First-principles data

BeCd5S3Te3 (Cm, #8) | HSE06 | mean distance from the Be site to its 4 nearest neighbours 2.344 Å
wurtzite zinc telluride, under biaxial strain of +1.5% in the (11-20) plane | CHGNet 0.3.0 (machine-learned potential) | volume 30 Å³ per atom [experiment: unstrained ZnTe (P63mc): volume 27.59 Å³/atom (diffraction)]
Al2Ni (Fm-3m, #225), same cell size and shape as PdAl2 | HSEsol | net magnetic moment 0.0 μB per atom
Sn4Mo3ReW4 (Amm2, #38), under biaxial strain of -0.75% in the (100) plane | LDA | density of states within about 0.4 eV of the Fermi level 0.436 states/eV per atom